We ran MACE-MPA-0 (machine-learned potential) on GaBN2 (space group P3m1) (remark: without LO-TO splitting) and found that its highest phonon wavenumber at q = 0 (without LO–TO splitting) is 1100 cm-1.
When hexagonal La2O3 (+3% equibiaxial strain in (0001), other strain components zero) is calculated with PET-OMat-S+D3(BJ) (machine-learned potential) (remark: without LO-TO splitting), the highest phonon wavenumber at q = 0 (without LO–TO splitting) is 419 cm-1. As measured, unstrained La2O3 (P-3m1) has a highest zone-centre phonon of 408 cm⁻¹ (single crystal, Raman spectroscopy).
When Hg2SSe (space group P-4m2, No. 115) (constrained to the Cd2SSe lattice) is calculated with PET-MAD-S 1.6 (machine-learned potential) (remark: without LO-TO splitting), the highest phonon wavenumber at q = 0 (without LO–TO splitting) is 232 cm-1.
We ran PBEsol on wurtzite InN (space group P63mc) (remark: without LO-TO splitting) and found that its highest phonon wavenumber at q = 0 (without LO–TO splitting) is 561 cm-1. As measured, InN (F-43m) has a highest zone-centre phonon of 457 cm⁻¹ (film, Raman scattering).
We ran SevenNet-l3i5 (machine-learned potential) on MgPtHf4 (space group C2/m, No. 12) (remark: without LO-TO splitting) and found that its highest phonon wavenumber at q = 0 (without LO–TO splitting) is 243 cm-1.
We ran PBEsol on CsRbSnI6 (space group F-43m) (remark: without LO-TO splitting) and found that its highest phonon wavenumber at q = 0 (without LO–TO splitting) is 158 cm-1.
When cubic perovskite CaSnO3 (space group Pm-3m) is calculated with PBE (remark: without LO-TO splitting), the highest phonon wavenumber at q = 0 (without LO–TO splitting) is 707 cm-1.
We ran PET-OMat-S (machine-learned potential) on TiMoRu2 (space group P4/mmm) (remark: without LO-TO splitting) and found that its highest phonon wavenumber at q = 0 (without LO–TO splitting) is 282 cm-1.
When Ga7AlP6Sb2 (space group Pm) is calculated with MACE-MPA-0 (machine-learned potential) (remark: without LO-TO splitting), the highest phonon wavenumber at q = 0 (without LO–TO splitting) is 421 cm-1.
When graphite (C) (space group P63/mmc) (+2% biaxial strain in the (0001) plane) is calculated with rVV10 (remark: without LO-TO splitting), the highest phonon wavenumber at q = 0 (without LO–TO splitting) is 1385 cm-1. Measurements on unstrained C (P63/mmc) find a highest zone-centre phonon of 1338 cm⁻¹ (polycrystal, UV Raman).
We ran SevenNet-l3i5 (machine-learned potential) on SnHgGeO (space group R3m, No. 160) (remark: without LO-TO splitting) and found that its highest phonon wavenumber at q = 0 (without LO–TO splitting) is 535 cm-1.
We ran PBEsol on BaSrCl4 (space group P4/mmm) (remark: without LO-TO splitting) and found that its highest phonon wavenumber at q = 0 (without LO–TO splitting) is 200 cm-1.
When alpha-NaFeO2-type BiKS2 (constrained to the TlBiS2 lattice) is calculated with PBE (remark: without LO-TO splitting), the highest phonon wavenumber at q = 0 (without LO–TO splitting) is 244 cm-1.
When AuPd2Ag (space group Cmmm, No. 65) is calculated with LDA (remark: without LO-TO splitting), the highest phonon wavenumber at q = 0 (without LO–TO splitting) is 211 cm-1.
When Al2PAs (space group P3m1, No. 156) (+1.2% biaxial strain parallel to (0001)) is calculated with PBE (remark: without LO-TO splitting), the highest phonon wavenumber at q = 0 (without LO–TO splitting) is 399 cm-1.
When CuAu-I ordered InGaAs2 (space group P-4m2) (+0.8% biaxial strain in the (001) plane) is calculated with LDA (remark: without LO-TO splitting), the highest phonon wavenumber at q = 0 (without LO–TO splitting) is 242 cm-1.
We ran PET-OMat-S (machine-learned potential) on Ti3HfSi2Ge2 (space group Pmmm, No. 47) (remark: without LO-TO splitting) and found that its highest phonon wavenumber at q = 0 (without LO–TO splitting) is 334 cm-1.
We ran r²SCAN on orthorhombic Ca2Si (space group Pnma) (-3% uniaxial strain along [010], other dimensions held) (remark: without LO-TO splitting) and found that its highest phonon wavenumber at q = 0 (without LO–TO splitting) is 281 cm-1.
When PbGe2Se3 (space group P-3m1, No. 164) is calculated with PET-MAD-S 1.6 (machine-learned potential) (remark: without LO-TO splitting), the highest phonon wavenumber at q = 0 (without LO–TO splitting) is 184 cm-1.
We ran CHGNet 0.3.0 (machine-learned potential) on HgO (space group F-43m) (remark: without LO-TO splitting) and found that its highest phonon wavenumber at q = 0 (without LO–TO splitting) is 225 cm-1.
When ilmenite-type LiTaO3 (space group R-3) is calculated with MACE-MPA-0 (machine-learned potential) (remark: without LO-TO splitting), the highest phonon wavenumber at q = 0 (without LO–TO splitting) is 786 cm-1.
When ZrN (space group P63/mmc, No. 194) (+0.75% biaxial strain parallel to (10-10)) is calculated with PBE (remark: without LO-TO splitting), the highest phonon wavenumber at q = 0 (without LO–TO splitting) is 602 cm-1.
We ran EAM (force field) on CuAl (space group R-3m, No. 166) (uniaxially strained by -1.2% along [0001]) (remark: without LO-TO splitting) and found that its highest phonon wavenumber at q = 0 (without LO–TO splitting) is 304 cm-1.
When CuAg2Ni3 (space group P3m1, No. 156) is calculated with PET-OMat-S (machine-learned potential) (remark: without LO-TO splitting), the highest phonon wavenumber at q = 0 (without LO–TO splitting) is 272 cm-1.